According to HSE06+D3(BJ), 3R-molybdenum disulfide (R3m, rhombohedral) (P = 2 GPa) has a volume of 16.0 Å³ per atom. As measured, MoS2 (R3m) at ambient pressure has a volume of 17.68 Å³/atom (diffraction).

At the rMS-RPBEl level, tetragonal RuWV4 (P4/mmm, tetragonal) shows a density of states within about 0.4 eV of the Fermi level of 0.710 states/eV per atom.

According to PBEsol, trigonal Zn2BeMgS4 (P3m1, trigonal) has a volume of 18.7 Å³ per atom.

At the M08-SO level, tetragonal Ag2SrS2 (I41/amd, tetragonal) shows a calculated smallest direct gap of 4.855 eV.

At the r2SCAN level, trigonal Lu2O2Te (P-3m1, trigonal) (under biaxial strain of +1% in the (10-10) plane) (remark: without LO-TO splitting) shows a top optical phonon of 472 cm⁻¹.

According to r2SCAN, orthorhombic MoWTaTi (Pmmm, orthorhombic) has an energy of formation of -0.04 eV per atom.

According to PBEsol, Sc4InN2S (P-6m2) (remark: doubtful) has a resistivity from phonons at 300 K (in the basal plane) of 16.27 μΩ cm.

At the HSE06+D3 level, rhombohedral Si3H12GaN (R3m, rhombohedral) shows a calculated band gap of 5.63 eV.

At the PBEsol level, monoclinic PdCu2Ir2 (C2/m, monoclinic) shows a density of states within about 0.4 eV of the Fermi level of 0.773 states/eV per atom, a highest zone-centre vibration of the computed cell of 259.3 cm⁻¹ and an energy of mixing from Ir2Pd3 and Ir2Cu3 in the R-3m structure of -37.76 meV/atom.

At the HSE06 level, monoclinic ordered K0.4Li0.6I (C2/m, monoclinic) (shear strain of +3.6% between the [001] and [010] directions) shows a calculated smallest direct gap of 4.904 eV, an energy relative to the unstrained cell of 0.933 meV/atom and a shear stress of 0.235 GPa.

According to r2SCAN, rhombohedral Mo6Ta (R-3m, rhombohedral) (under biaxial strain of +2% in the (0001) plane) has a strain normal to the (0001) plane of -1.798 %.

At the r2SCAN level, cubic CoW3 (Pm-3n, cubic) (at the lattice parameters of V3Co) shows a calculated band gap of 0.00 eV.

According to GFN1-xTB (tight binding), tetragonal GaAs (gallium arsenide) (P42/mnm, tetragonal) (under biaxial strain of +2.4% in the (001) plane) has an energy relative to the unstrained cell of 8.204 meV/atom and a mean in-plane stress, positive in tension of 2.153 GPa.

According to RPA@r2SCAN, tetragonal Re2V (I4/mmm, tetragonal) has an energy of formation of -0.17 eV per atom.

According to HSE03, hexagonal NiBa (P63/mmc, hexagonal) (remark: without LO-TO splitting) has a top optical phonon of 213 cm⁻¹.

According to r2SCAN, hexagonal W3Zr2N5 (P-6m2, hexagonal) has a volume of 11.0 Å³ per atom.